First-principles data

- CdTl₄P₄S (R3m, no. 160), at 1.5 GPa: HSE06 hybrid DFT volume 26.4 Å³ per atom
- SrCu2O3 (Cmmm): r2SCAN meta-GGA volume 13.2 Å³ per atom
- NiPtAl₂ (P4/mmm, no. 123): HSE06 hybrid DFT volume 13.2 Å³ per atom
- BaCoIrO₆ (P312, no. 149): r2SCAN meta-GGA volume 14.0 Å³ per atom
- CaAuAl₆ (P4/mmm, no. 123): MACE-MPA-0 (machine-learned potential) volume 20.0 Å³ per atom
- Ag₂ZnBr₄ (I-4, no. 82): HSE06 hybrid DFT volume 31.2 Å³ per atom
- CuAu-I-type MnPd: HSEsol volume 14.9 Å³ per atom [experiment: volume = 14.84 Å³/atom (diffraction)]
- ordered ZnSe₀.₅S₀.₅ (Cm, no. 8): DFT (PBEsol) volume 20.7 Å³ per atom
- Cs₂PbI₂At₂ (I4/mmm, no. 139), at 1.5 GPa: PET-MAD-S 1.6 (machine-learned potential) volume 50.6 Å³ per atom
- gamma′-NbCo₃: mBEEF volume 11.5 Å³ per atom
- ordered Sc₀.₂Ga₀.₈N (I4/m, no. 87): GFN1-xTB (tight binding) volume 10.1 Å³ per atom
- TeCl₃ (Cm, no. 8): r2SCAN+D3(BJ) volume 30.0 Å³ per atom
- CdZn₅Te₆ (R3m, no. 160): r2SCAN+rVV10 volume 29.1 Å³ per atom
- ordered Zn₀.₅Cd₀.₅O (P4/mmm, no. 123): SevenNet-0 (machine-learned potential) volume 12.1 Å³ per atom
- AgCu (Pm-3m, no. 221): MACE-MPA-0 (machine-learned potential) volume 15.1 Å³ per atom
- hexagonal tripotassium bismuthide (P6₃/mmc, no. 194): PET-OMAD-S (machine-learned potential) volume 44.0 Å³ per atom [experiment: volume = 45.17 Å³/atom (diffraction)]
- 1T-platinum disulphide, at 6 GPa: r2SCAN+D3(BJ) volume 16.3 Å³ per atom [experiment: PtS2 (P-3m1) at ambient pressure: volume = 18.26 Å³/atom (diffraction)]
- MgScAlO4 (Imma): r2SCAN meta-GGA volume 10.7 Å³ per atom
- ScAuAg (I4mm, no. 107), -2% uniaxial strain along [110]: HSE06 hybrid DFT volume 18.3 Å³ per atom
- Ti3WCN (Imm2): DFT (PBEsol) volume 12.5 Å³ per atom
- MoRu₂Ni₂ (I4mm, no. 107): r2SCAN meta-GGA volume 12.7 Å³ per atom
- ordered K₁.₅Li₁.₅P (R-3m, no. 166): MACE-MPA-0 (machine-learned potential) volume 26.8 Å³ per atom
- yttrium pentaphosphide (P2₁/m, no. 11), +0.8% uniaxial strain along [010]: MACE-MPA-0 (machine-learned potential) volume 20.8 Å³ per atom
- TaPdSi (Pnma, no. 62): DFT (PBEsol) volume 14.8 Å³ per atom
- TiSi5Mo2Ru4 (I4/mmm): r2SCAN meta-GGA volume 13.1 Å³ per atom
- W3MoSe2Te6 (P3m1): SCAN+rVV10 volume 24.0 Å³ per atom
- AlB₂N₃ (P3m1, no. 156): DFT-LDA volume 7.2 Å³ per atom
- RuRhPt₂ (P4/mmm, no. 123): r2SCAN meta-GGA volume 14.5 Å³ per atom
- K₂LiAgThO₄ (Cm, no. 8): MACE-MPA-0 (machine-learned potential) volume 17.5 Å³ per atom
- In₂GaAsP₂ (Cm, no. 8): PET-OMat-S (machine-learned potential) volume 23.6 Å³ per atom
- Cs2MgCl4 (I4/mmm): optB88-vdW volume 31.0 Å³ per atom [experiment: Cs2MgCl4 (Pnma): volume = 34.72 Å³/atom (diffraction)]
- Ir7Rh2 (P-31m): optB88-vdW volume 14.5 Å³ per atom